TASK gives a sheet of 3R-WS2 [R3m] (4 layers) (remark: doubtful) an IP of 5.27 eV. In the lab, WS2 (R3m) shows an ionisation energy of 5.74 eV (film, 1 layer).
PBEsol gives Au4Ag2Cd2Sn [C2/m] a formation enthalpy of -0.09 eV atom⁻¹.
MS0 predicts that substitutional lead on the scandium site in Sc<sub>2</sub>CdSe<sub>4</sub> [I4<sub>1</sub>/amd] (substituted fraction x = 1/8) (remark: doubtful: it includes the strain energy of another functional's geometry) has a substitution energy E<sub>sub</sub> of 4.49 eV.
LDA gives CuAu-type NbIr a DOS within ~0.4 eV of E<sub>F</sub> of 0.831 states/eV per atom.
r2SCAN+D3(BJ) gives a neutral Nb interstitial in Hf3NbS8 [P-3m1] (36-atom cell, from the pure elements) (remark: doubtful: the cells may differ in a second way, such as a distortion that only some of them made, so their differences needn't come from the stated change) an energy of formation of -1.72 eV.
PET-OMat-S (machine-learned potential) predicts that Mo<sub>3</sub>Ag [Cmmm] has a formation enthalpy of 0.24 eV atom⁻¹.
optPBE-vdW predicts that the (110) surface of V3PdCu [I4mm] (8.5 Å film) has a work function φ of 4.81 eV.
r2SCAN gives the ZrMn<sub>2</sub>B<sub>2</sub>(100) surface [I4/mmm] (8.4 Å thick) a DOS within ~0.2 eV of E<sub>F</sub> of 0.496 states/eV per atom, a spin polarisation in the vicinity of the Fermi level of -2.57 % and a maximum local spin moment of 3.610 Bohr magnetons.
r2SCAN+D3(BJ)-ATM predicts that a neutral antimony monovacancy in KSb<sub>4</sub>F<sub>13</sub> [I-4] (36-atom host supercell, chemical potentials taken from the elemental phases) (remark: doubtful: it includes the strain energy of another functional's geometry) has an energy of formation of 4.00 eV.
PBEsol gives a neutral aluminum monovacancy in RhCuAl<sub>2</sub> [Fm-3m] (32 atoms per supercell) a DOS within ~0.4 eV of E<sub>F</sub> of 0.366 states/eV per atom.
optB88-vdW gives the RuPt<sub>4</sub>Pd(110) surface [P4/mmm] (3.9 Å thick) (remark: doubtful) a DOS within ~0.2 eV of E<sub>F</sub> of 1.427 states/eV per atom.
PBEsol gives substitutional fluorine on the oxygen site in Zn<sub>2</sub>BiSbO<sub>6</sub> [R-3] (substituted fraction x = 1/18) a substitution energy E<sub>sub</sub> of 0.12 eV.
SCAN0 gives P substituting for S in Rb3KS2 [P-4m2] (1 in 8) (remark: doubtful: differences from other cells or methods may come from unequal k-meshes, smearings or other settings) a maximum local spin moment of 0.333 Bohr magnetons.
PBEsol gives a thin (110)-oriented layer of CaZnIn<sub>4</sub> (film thickness ~13 Å, plane indexed on the ordered lattice, Li replacing the outermost Ca atoms) an average nearest-neighbor distance of 2.857 Å, a vertical height h between the lowest and highest atoms of 12.25 Å and a distance from a substituted site to the nearest host atom in the film of 2.890 Å.
rev-vdW-DF2 predicts that AsSe<sub>2</sub> [C2/m] (remark: doubtful) has an electron effective mass m* of 0.14 m_0.
HISS predicts that the TlInF<sub>3</sub>(010) surface [C2/m] (8.7 Å thick) (remark: doubtful: it includes the strain energy of another functional's geometry) has a surface energy σ of 0.24 J m⁻².